Task: estimate the rVV10 result for rock-salt NaBr [Fm-3m].
Answer: longitudinal speed of sound 3.56 km/s, transverse speed of sound 2.00 km/s and Debye temperature 221 K
When it is measured, the longitudinal speed of sound is 3.33 km/s (NaCl structure, polycrystal, derived from elastic constants and density, VRH average), the transverse speed of sound is 1.912 km/s (NaCl structure, polycrystal, derived from elastic constants and density, VRH average) and the Debye temperature is 225 K (from elastic constants at 4.2 K).

Task: estimate the G₀W₀@HSE06 result for BaMnO3 [P63mc] (geometry optimized at the r²SCAN+U level).
Answer: calculated least direct gap 4.63 eV

Q: What does BLYP give for olivine-type LiMgPO4?
A: The lattice constant a is 10.325 Å, the lattice constant b is 6.007 Å and the lattice constant c is 4.768 Å.
In experiments on it, a = 10.147, b = 5.909, c = 4.692 Å (diffraction, on the paper's own axes).

Q: What does MS2 give for CsYHgSe3 [Cmcm]?
A: The calculated least direct gap is 1.76 eV.
When it is measured, the band gap is 2.54 eV (orthorhombic, single crystal, (001) face, measured on (001) crystal face).

Q: What does revPBE+D3 give for HgSb4S8 [C2/c]?
A: The electronic permittivity is 13.6.
In experiments on it, the electronic permittivity is 7 (livingstonite, 295 K).

Task: estimate the HSE06+D3 result for zinc-blende GaAs [F-43m].
Answer: calculated least direct gap 1.61 eV
When GaAs (F-43m) is measured, the band gap is 1.4 eV (zincblende).

Task: estimate the revPBE result for Ba2V4Te3O18 [C2/c] (remark: it relaxed far from the starting structure).
Answer: lattice constant a 21.099 Å, lattice constant b 6.022 Å, lattice constant c 15.311 Å and cell angle β 100.48 degrees

Q: What does r²SCANh give for CsErZnTe3 [Cmcm] (remark: 4f levels left out)?
A: The calculated least direct gap is 2.28 eV.
Experiment gives it a band gap of 2.12 eV (approximate value).